Calculated properties

Crystal & Symmetry & Case & Method & Remark & Result & observed \\
\hline
wurtzite BeO & - & uniaxial ε_[0001] = -2.25%, ε$_⊥$ = 0 & B3PW91 & - & calculated band gap 10.0 eV & unstrained BeO (wurtzite, P63mc): band gap = 10.6 eV \\
Ba2H2O2ClBr & P3m1 & - & DFT-HSE06 & - & calculated lowest direct bandgap 5.847 eV & - \\
MnPt$_5$ & Cmmm, No. 65 & -2% isotropic strain within the (010) plane & DFT-r2SCAN & - & total magnetic moment per atom 0.9 μB/atom & - \\
Ag2YInI6 & R3 & - & r²SCAN+rVV10+SOC & - & hole conductivity effective mass (directional harmonic mean) 1.354 m₀ & - \\
BVO$_4$ & I4$_1$/amd, No. 141 & in the BTaO$_4$ lattice & PBEsol+U & - & calculated lowest direct bandgap 1.065 eV & - \\
c-BN & - & - & DFT-r2SCAN & - & V/N 6 Å³/atom & volume = 5.91 Å³/atom (diffraction) \\
B4PSb3 & R3m & - & optB86b-vdW & doubtful: it includes the strain energy of another functional's geometry & heat of formation 0.3 eV/atom & - \\
BeMg$_3$S$_3$Se & R3m, No. 160 & - & DFT-PBEsol & - & calculated lowest direct bandgap 2.534 eV & - \\
PbMg$_3$SeTe$_3$ & P3m1, No. 156 & in the HgMg$_3$SeTe$_3$ lattice & DFT-r2SCAN & without LO-TO splitting & highest-frequency Γ mode without LO–TO splitting 316 1/cm & - \\
CdHfZn$_4$ & P6/mmm, No. 191 & - & DFT-r2SCAN & - & ρ$_{ab}$ (phonon-limited, 300 K) 12.90 μΩ-cm; phonon-induced electrical resistivity in the c direction at room temperature 10.02 μΩ-cm; total EPC strength λ 0.317; electron mean free path λ (300 K) 11.81 nm & - \\
ScAlN$_2$ & P4/nmm, No. 129 & under 3 GPa & DFT (LDA) & doubtful: the gap is so narrow that the bands may be crossed or inverted & calculated band gap 0.1 eV & - \\
Mg$_2$Ta$_2$O$_7$ & Fd$\bar{3}$m, No. 227 & - & DFT (LDA) & - & calculated lowest direct bandgap 2.896 eV & - \\
CsIO$_3$ & R3m, No. 160 & in the RbIO$_3$ lattice & rSCAN & - & calculated band gap 3.0 eV & unstrained CsIO3 (R3m): band gap = 4.2 eV (powder) \\
LiGePSe & R3m, No. 160 & - & DFT-HSE06 & - & calculated lowest direct bandgap 0.837 eV; hole conductivity effective mass (directional harmonic mean) 0.461 m₀ & - \\
MgCdH$_2$O$_2$F$_2$ & Pm, No. 6 & - & DFT-HSE06 & - & calculated lowest direct bandgap 4.793 eV & - \\
Be$_4$Se$_3$O & P$\bar{4}$3m, No. 215 & -1% [110] uniaxial strain & DFT-HSE06 & - & calculated band gap 2.5 eV & - \\